Ge9C in Imm2, #44
functional: PET-MAD-S 1.6 (machine-learned potential)
formation energy: 0.22 eV per atom

InGeTe3 in R-3, #148, freestanding sheet, 1 layer
functional: HSEsol
computed smallest direct gap: 1.587 eV

L12 Fe3Pt, Na substituting for Fe, 1 in 24
functional: DFT-PBEsol
density of states within about 0.4 eV of the Fermi level: 1.214 states/eV per atom
spin polarisation near the Fermi level: -25.77 %
net spin moment of the cell: 62.07 μB
largest spin moment on one atom: 2.720 μB

Mg4IrPtIn2 in P-6m2, (11-20) surface, 6.9 Å film
functional: DFT-r2SCAN
surface energy: 1.08 J/m²

Rh4CuZnGa2 in P4/mmm, #123, Ag substituting for Cu, 1 in 4
functional: DFT-PBEsol
remark: doubtful: the average over energy may be far from the value at the Fermi level itself, and can even change the other way
density of states within about 0.4 eV of the Fermi level: 0.650 states/eV per atom

Ti3S4Se2 in P3m1, #156, neutral S vacancy defect (site 1 of 4), 36-atom cell, from the pure elements
functional: PET-MAD-S 1.6 (machine-learned potential)
remark: doubtful: it includes the strain energy of another functional's geometry
formation energy: 2.60 eV

Ni5SbGe2S8 in P-42m, middle pair
functional: DFT-PBEsol
remark: doubtful
interaction energy of the pair (negative for attraction): -0.008 eV

MgZn2Se3(100) in I-4m2, #119, 4.0 Å film
functional: vdW-DF3-opt1
remark: doubtful: it includes the strain energy of another functional's geometry
surface energy: 0.45 J/m²

VWRu6 in P-6m2, neutral W-on-Ru antisite (site 2 of 2), 24-atom cell, from the pure elements
functional: PET-MAD-S 1.6 (machine-learned potential)
formation energy: 0.36 eV

Cu2GaAlO4 in P-3m1, #164, Sn substituting for Ga, 1 in 4
functional: DFT-r2SCAN
lattice constant a: 2.948 Å
lattice constant c: 11.55 Å
mean distance from the doped site to its 6 nearest neighbours: 2.068 Å
change in volume per atom: 4.074 %

Ba3CrO5 in I4/mcm, #140
functional: DFT-r2SCAN
lattice constant a: 7.284 Å
lattice constant c: 11.72 Å
observed: a = 7.303, c = 11.67 Å (Guinier powder XRD)

AsSeCl in P63mc
functional: r2SCAN+D3(BJ)
mean electron effective mass: 0.31 electron masses

Si2CSn in Fmm2, #42
functional: DFT-PBEsol
bulk modulus: 100 GPa

TaRu5Al4 in P-1, neutral Al-on-Ru antisite (next to 6 Al, 6 Ru and 2 Ta), 30-atom cell, from the pure elements
functional: mBEEF
remark: doubtful: it includes the strain energy of another functional's geometry
formation energy: 0.62 eV

Cu2Cr3SbS8 in R-3m, #166, Zn substituting for Cu, 1 in 4
functional: DFT (LDA)
density of states within about 0.4 eV of the Fermi level: 0.354 states/eV per atom
spin polarisation near the Fermi level: 57.47 %
net spin moment of the cell: 16 μB
largest spin moment on one atom: 2.628 μB

Cu3Au-type Pd3Sn, Re substituting for Pd, 1 in 24
functional: DFT-r2SCAN
remark: doubtful: the moment doesn't fit the electron count, so bands are partly filled on this k-mesh
net spin moment of the cell: 2.64 μB
largest spin moment on one atom: 1.842 μB